Simulation summary

monoclinic TiSnS₄ (C2/m) by r2SCAN+rVV10 -> density of states within about 0.2 eV of the Fermi level 0.111 states/eV per atom
tetragonal BaTiO3 (P4mm) by BLYP -> calculated band gap 1.75 eV [expt.: band gap = 3.3 eV (tetragonal)]
cubic SrPt₂ (Fd3̄m), neutral interstitial H, 24 atoms/cell by PBE -> density of states within about 0.4 eV of the Fermi level 0.548 states/eV per atom
orthorhombic MoReS₂Te₂ (Imm2) by LDA -> density of states within about 0.4 eV of the Fermi level 0.428 states/eV per atom
PbC2O4 (P-1), sheet, 2 layers by PBE -> ionization potential 5.64 eV
InGa2P3 (P3m1), (11-20) surface, 7.9 Å film by r2SCAN (remark: doubtful: it includes the strain energy of another functional's geometry) -> surface energy 0.76 J/m²
C (R-3m), sheet, 2 layers by rev-vdW-DF2 (remark: doubtful) -> work function 4.43 eV [expt.: C (graphene, P63/mmc): work function = 4.5 eV (monolayer, UPS)]
trigonal Pb₂CdS₂Se (P3̄m1), (101̄0) slab, 14.2-Å-thick slab by PBEsol -> mean distance to the nearest neighbour 2.729 Å, distance between the film's outermost nuclei 12.72 Å, shortest distance between two atoms 2.532 Å
monoclinic NaBiO₂ (P2₁/m), (0 0 1) slab, 12.9-Å-thick slab by PBE (remark: doubtful: the cells may differ in a second way, such as a distortion that only some of them made, so their differences needn't come from the stated change) -> calculated smallest direct gap 2.220 eV
orthorhombic Si₃C (Pmn2₁), (1 0 0) slab, 8.4-Å-thick slab by PBEsol -> density of states within about 0.2 eV of the Fermi level 0.174 states/eV per atom
orthorhombic GeS (Pnma), 2D sheet, 4 layers thick by rVV10 (remark: doubtful) -> hole mass (harmonic mean over directions) 2.574 m_e
monoclinic In₃Al₂GaZn₃O₁₂ (Cm) by PW91 (remark: doubtful: it includes the strain energy of another functional's geometry) -> energy of formation -1.92 eV per atom
monoclinic Cd₄Zn₄Se₃Te₅ (Pm), Ga on the Cd site (site 4 of 4), 25% Ga-doped by PBE+D3(BJ) -> calculated gap between filled and empty levels 0.000 eV
HfTiO4 (P21/m), (010) surface, 3.8 Å film by HSE06 -> ionization potential 8.69 eV
rhombohedral ZnInAlS₄ (R3m) by PET-MAD-S 1.6 (machine-learned potential) (remark: without LO-TO splitting) -> top optical phonon 464 cm⁻¹
Ge5Si (Imm2), (010) surface, 18.1 Å film, hydrogen-capped by r2SCAN -> ionization potential 4.41 eV
trigonal ordered MoSe₁.₇₅Te₀.₂₅ (P3m1), neutral Te-on-Mo antisite (site 4 of 4), vs. pure elements, 48 atoms/cell by r2SCAN+rVV10 (remark: doubtful: it includes the strain energy of another functional's geometry) -> defect formation energy 5.90 eV
alpha-Ti (P6₃/mmc), (112̄0) slab, 8.8-Å-thick slab by PBE -> mean distance to the nearest neighbour 2.761 Å, distance between the film's outermost nuclei 7.114 Å, shortest distance between two atoms 2.732 Å
cubic ordered GaAs₀.₇₅P₀.₂₅ (P4̄3m), neutral interstitial H, vs. pure elements, 32 atoms/cell by PW91 -> defect formation energy 1.59 eV
tetragonal Cd₂ZnTe₃ (I4̄m2), (1 0 0) slab, 6.7-Å-thick slab by PBEsol -> surface energy 0.31 J/m²
trigonal In₇GaTeSe₇ (P3m1), Sb on the Se site (site 4 of 7), sublattice concentration 1/28 by r2SCAN+D3(BJ)-ATM (remark: doubtful: it includes the strain energy of another functional's geometry) -> substitution energy 2.21 eV
monoclinic WMoS₂Te₂ (Cm), 2D sheet, 2 layers thick by PBE+D3(BJ) -> work function 3.20 eV
orthorhombic CdAs (Pbca), (0 1 0) slab, 7.8-Å-thick slab by HSE06@PBE -> ionization potential 4.91 eV
15R-ZnS, Ga on the Zn site (site 3 of 5), 5% Ga-doped by PBE (remark: doubtful: the moment doesn't fit the electron count, so bands are partly filled on this k-mesh) -> calculated widest gap near the Fermi level 1.644 eV, calculated gap between filled and empty levels 0.000 eV [expt.: undoped ZnS (cubic, F-43m): band gap = 3.68 eV (298 K)]
tetragonal ScCu₂PS₂ (I4/mmm), (1 0 0) slab, 7.3-Å-thick slab by PBE -> density of states within about 0.2 eV of the Fermi level 0.747 states/eV per atom
Ba2PCl (R-3m), (11-20) surface, 11.4 Å film by PBE (remark: doubtful: it includes the strain energy of another functional's geometry) -> surface energy 0.59 J/m²
trigonal LaY₂LuO₆ (P3m1), Mg on the Lu site, sublattice concentration 1/4 by SevenNet-l3i5+D3(BJ) (machine-learned potential) -> substitution energy 4.55 eV
CdMg3O4 (Amm2) by vdW-DF-C09 -> calculated widest gap near the Fermi level 1.726 eV, calculated gap between filled and empty levels 1.726 eV
Mg6N2PSb (P4/mmm), O substituting for N, 10% O by PBEsol -> calculated widest gap near the Fermi level 1.103 eV, calculated gap between filled and empty levels 0.000 eV
LiMgAs (F-43m), neutral Mg-on-Li antisite, 48-atom cell, from the pure elements by PBE -> defect formation energy 1.39 eV
hexagonal TaN (P6̄m2) by LDA -> volume 10.4 Å³ per atom [expt.: volume = 10.78 Å³/atom (diffraction)]
trigonal Hf₂ZrS₆ (P3̄1m), 2D sheet, 2 layers thick by HSE06@PBE -> calculated band gap 2.01 eV